GGA-PBEsol run on LaScPS [R3m] finished: atomic volume = 21 Å³ per atom
r²SCAN run on ordered In0.75Al0.25As0.5P0.5 [P3m1] finished: atomic volume = 26 Å³ per atom
vdW-DF2 run on ordered Zn0.4Cd0.6S0.2Se0.8 [Imm2] finished: atomic volume = 29 Å³ per atom
GGA-PBEsol run on K3ClBr2 [P-3m1], P = 1.5 GPa finished: atomic volume = 31 Å³ per atom
SCAN run on InSeF [P63mc] finished: atomic volume = 19 Å³ per atom
PBEsol+D3 run on Na4AuI2Cl [P2/m] finished: atomic volume = 27 Å³ per atom
HSE run on Ba2CuAuO4 [P4/mmm] finished: atomic volume = 17 Å³ per atom
PBEsol+D3 run on CsHgF [P4/nmm] finished: atomic volume = 25 Å³ per atom
DFT-LDA run on LiCdCl3 [Pm-3m] finished: atomic volume = 26 Å³ per atom
DFT-LDA run on Co2Sn3Pb [Fmm2] finished: atomic volume = 18 Å³ per atom
SevenNet-l3i5 (machine-learned potential) run on RbGeSbBr6 [P312] finished: atomic volume = 40 Å³ per atom
MACE-MPA-0+D3(BJ) (machine-learned potential) run on Te4O4SeS3 [Cm] finished: atomic volume = 20 Å³ per atom
SCAN run on Zr3Ga [Pm-3n] finished: atomic volume = 21 Å³ per atom
rVV10 run on LiPS [P21/m] finished: atomic volume = 19 Å³ per atom
HISS run on Mg4SnS3Se2 [Imm2] finished: atomic volume = 20 Å³ per atom
GGA-PBEsol run on B20 CoSi [P213], -1.2% uniaxial strain along [110] finished: atomic volume = 10 Å³ per atom
WC run on InZrCu4 [F-43m] finished: atomic volume = 14 Å³ per atom
PET-OMAD-S (machine-learned potential) run on IrF3 [R-3c] finished: atomic volume = 12 Å³ per atom; vs experiment: volume 12.13 Å³/atom (diffraction)
DFT-LDA run on MnAl [Cmcm] finished: atomic volume = 13 Å³ per atom
GGA-PBEsol run on SnGePAs [R3m] finished: atomic volume = 24 Å³ per atom
rev-vdW-DF2 run on VRh7 [Fm-3m] finished: atomic volume = 14 Å³ per atom
HSE run on Ta4NiCo [I422], +1.5% [001] uniaxial strain finished: atomic volume = 15 Å³ per atom
DFT-LDA run on Cr2IrRh [P4/mmm] finished: atomic volume = 12 Å³ per atom
LAK run on ordered GaSb0.75P0.25 [P-43m] finished: atomic volume = 28 Å³ per atom